| compound | symmetry | functional | formation energy [eV/atom] | experiment |
|---|---|---|---|---|
| Ag$_{2}$BaSnS$_{4}$ | I222, #23 | vdW-DF-cx | -0.8 | - |
| MgBeTeS | P3m1, #156 | HSE06 | -1.0 | - |
| Pt$_{2}$GeSiTe$_{2}$ | P2$_{1}$, #4 | r²SCAN+rVV10 | -0.5 | - |
| LiVO2 | C2/m | r²SCAN | -2.6 | - |
| TlLu$_{2}$CuS$_{4}$ | P2/m, #10 | r²SCAN+rVV10 | -1.6 | - |
| ScNbNi$_{2}$Sn$_{2}$ | P$\bar{4}$m2, #115 | r²SCAN | -0.5 | - |
| Rb$_{6}$Mn$_{7}$F$_{20}$ | C2/m, #12 | r²SCAN+U | -3.0 | - |
| Cs$_{2}$NaTcCl$_{6}$ | Fm$\bar{3}$m, #225 | r²SCAN | -1.8 | - |
| Y$_{2}$MgB$_{4}$O$_{10}$ | P2$_{1}$/c, #14 | r²SCAN | -3.1 | - |
| GeIrS | P2$_{1}$/c, #14 | PBE | -0.5 | - |
| K$_{3}$LaTe$_{6}$ | R$\bar{3}$c, #167 | r²SCAN+rVV10 | -1.0 | - |
| LuZrHgGa$_{2}$ | Cmmm, #65 | PBE | -0.5 | - |
| TiRuOsGe | F$\bar{4}$3m, #216 | r²SCAN | -0.6 | - |
| Rb2TiI2Br4 | I4/mmm, tetragonal | r²SCAN+rVV10 | -1.6 | - |
| CsEuCl3 | Pnma | PBE | -2.3 | - |
| CsLi$_{2}$TaS$_{4}$ | I$\bar{4}$2m, #121 | r²SCAN+rVV10 | -1.4 | - |
| hexagonal Na$_{3}$P | - | LAK | -0.5 | formation enthalpy = -32 kcal/mol (Na3As type) |
| NaTaO$_{3}$ | R$\bar{3}$c, #167 | r²SCAN | -2.9 | NaTaO3 (orthorhombic perovskite, Pnma): formation enthalpy = -1378 kJ/mol (powder, 298 K, oxide melt solution calorimetry with thermochemical cycle) |
| Hg$_{2}$O | P3$_{1}$21, #152 | r²SCAN+rVV10 | -0.3 | - |
| orthorhombic TiNiSi | - | PBE | -0.9 | - |
| KPt$_{3}$AlO$_{8}$ | R$\bar{3}$m, #166 | r²SCAN | -1.3 | - |
| Sc$_{5}$OsTl$_{3}$ | P6$_{3}$/mcm, #193 | r²SCAN | -0.4 | - |
| Cu2NiO4 | P-1 | r²SCAN+U | -0.8 | - |
| TiCl3 | P-62c | r²SCAN+rVV10 | -1.9 | TiCl3 (phase not stated): formation enthalpy = -172.3 kcal/mol (298 K, reduction equilibria) |